Computed values

(01-18) rhombohedral S2 Te1 Y4 surface (space group #166)
functional: r2SCAN+rVV10
electron work function: 2.79 eV

monoclinic Gd3 O3 Sb1 (space group #12)
functional: r2SCAN
atomic volume: 19.3 Å^3/atom
observed: volume = 19.30 Å³/atom (293 K, diffraction)

tetragonal Fe2 Rh5 Si1 (space group #123)
functional: r2SCAN, with independent particles
extinction coefficient k of the film at 365 nm: 3.40
optical constant n of the film at a wavelength of 365 nm: 2.27

tetragonal Fe1 Pd8 (space group #139)
functional: r2SCAN
atomic volume: 14.7 Å^3/atom

orthorhombic Ag1 Al1 Cd1 Te3 (space group #21)
functional: an optimally tuned hybrid with spin-orbit coupling
theoretical electronic band gap: 1.78 eV

(511) cubic Ga1 Se4 Ta4 Te4 surface (space group #216)
functional: r2SCAN
surface energy: 0.40 J/m^2

orthorhombic B2 Ta1 W1 (space group #38)
functional: the bands' velocities (r2SCAN, with PBEsol's spin-orbit correction)
r2SCAN plasma energy including any spin-orbit correction: 6.19 eV

orthorhombic CaTeO4 (calcium tellurate) (space group #60)
functional: Boltzmann equation in r2SCAN
wave-like tunneling fraction of the lattice thermal conductivity at 300 K from the Boltzmann transport equation with r2SCAN: 5.26 %
ratio of maximum to minimum directional lattice thermal conductivity at 300 K from the Boltzmann transport equation with the r2SCAN functional: 1.83
lattice thermal conductivity along the least conductive direction at 300 K (r2SCAN): 4.24 W/(m·K)
mean relative spectral width of the phonon modes at 300 K from Boltzmann transport theory at the r²SCAN level: 1.53 %
κ_l,avg (300 K, phonon BTE, r2SCAN): 5.65 W/(m·K)

rhombohedral In2 Mg3 Se6 (space group #146)
functional: derived from AMSET without the carriers' screening of phonons (r2SCAN's bands fitted to HSE06's, with spin-orbit coupling), and from the phonons' Boltzmann equation (r2SCAN+rVV10)
n-type zT_max at 600 K with κ_lat extrapolated from 300 K: 0.104

cubic Mg1 P1 Rh1 (space group #198)
functional: r2SCAN, from the Fermi surface
mean plasma frequency: 2.87 eV

orthorhombic Be1 O4 Rh2 (space group #62)
functional: r2SCAN+U
E_f: -1.59 eV per atom

LaMnSbO6 (space group P312)
functional: r2SCAN+U
largest site-resolved magnetic moment: 2.63 μB
magnetization: 0.00 T
ferromagnetic stabilization energy relative to the lowest competing magnetic order: -2 meV per magnetic atom

tetragonal Be1 Cu2 Ge1 Te4 (space group #82), temperature: 300
functional: HSE06
c-axis lattice thermal conductivity at 300 K from the Boltzmann transport equation with HSE06: 9.82 W/(m·K)

rhombohedral Hf1 N4 Zr3 (space group #166)
functional: PBEsol
B_0: 273 GPa

tetragonal Cu1 Ga1 Te4 Zn2 (space group #121)
functional: HSE06
κ_L along a at 300 K (HSE06, BTE): 10.51 W/(m·K)
BTE-calculated LTC along the b axis at 300 K using HSE06: 10.51 W/(m·K)
c-axis lattice thermal conductivity at 300 K from the Boltzmann transport equation with HSE06: 10.97 W/(m·K)
κ-weighted median phonon MFP (HSE06, BTE, 300 K): 182.1 nm
average lattice thermal conductivity without isotope scattering at 300 K from the Boltzmann transport equation using HSE06: 10.89 W/(m·K)
relative weight of the four-phonon channel in the scattering of phonons that carry heat, from HSE06-based Boltzmann transport at 300 K: 14.8 %

monoclinic In1 Li1 Se6 Sn2 (space group #9)
functional: HSEsol, of the electrons alone, at long wavelengths
n_max − n_min: 0.064
optical index n: 2.365